r2SCAN predicts that KGaO₂ in #146 has an average volume per atom of 17 Å^3/atom. Experimentally, KGaO2 (Pbca) has a volume of 15.07 Å³/atom (diffraction).
r2SCAN gives Cr₅Ge in #123 an average volume per atom of 13 Å^3/atom.
r2SCAN gives Y₅ThCo₃C₆ in #44 a D_calc of 6.32 g/cm3, a decomposition energy ΔE_d (compound minus competing phases) of 85 meV/atom, a cohesive energy of 6.08 eV atom⁻¹ and a Fermi-level density of states of 0.46 per eV per atom.
r2SCAN predicts that Lu₂Ta₃ReRu₈OsSn₅ in #25 has an average volume per atom of 16 Å^3/atom.
r2SCAN gives AuGaHfO₃ in #148 a theoretical bandgap of 1.0 eV.
r²SCAN+rVV10 gives MgZrAs2Se6 in R3 a formation enthalpy of -0.7 eV atom⁻¹.
HSE06 predicts that BaAuF₆ in #12 has a theoretical minimum direct band gap of 2.62 eV.
r2SCAN gives YGaTeO₆ in #7 a D_calc of 5.90 g/cm3 and a cohesive energy of 4.99 eV atom⁻¹.
r²SCAN+U gives Fe₃O₄ in #51 a theoretical minimum direct band gap of 0.54 eV.
r2SCAN predicts that BaMn3S4 in Ama2 has a formation enthalpy of -1.4 eV atom⁻¹.
r2SCAN predicts that MnRhAl2 in P4/mmm has a maximum on-site magnetic moment of 2.89 μ_B, a net magnetization of 0.56 T, an abs((N_↑ − N_↓)/(N_↑ + N_↓)) at E_F of 14 % and a lowest energy among non-FM spin configurations, referenced to FM of 25 meV per magnetic atom.
r2SCAN gives Mo₂Re₂H₃ in #55 a D_calc of 14.32 g/cm3, a cohesive energy of 4.70 eV atom⁻¹ and a Fermi-level density of states of 0.323 per eV per atom.
r2SCAN predicts that the (01-15) surface of Al2CO in R-3m has a surface energy per unit area of 1.8 J/m².
r2SCAN predicts that Au₆AlSi in #2 has a formation enthalpy of -0.1 eV atom⁻¹.
r²SCAN+U predicts that CsLaFe12O20 in F23 has an energy lowering from the trial's own spin structure to the most stable one found, whether collinear or non-collinear of 9.3 meV per magnetic atom, an energy gain of noncollinear order at fixed geometry of 13.2 meV per magnetic atom, an angle between moments on the nearest non-collinearly aligned neighbours of 121 deg, an energy gain of noncollinear order over the lowest collinear state of 9.3 meV per magnetic atom, an energy gain of noncoplanar order over the lowest coplanar or collinear state of 4.8 meV per magnetic atom and a ΔE = E(FM) − E(lowest order, noncollinear included) of 310 meV per magnetic atom.
r2SCAN predicts that Hf4CrFeAl6 in P-3m1 has a bulk elastic modulus of 126 GPa.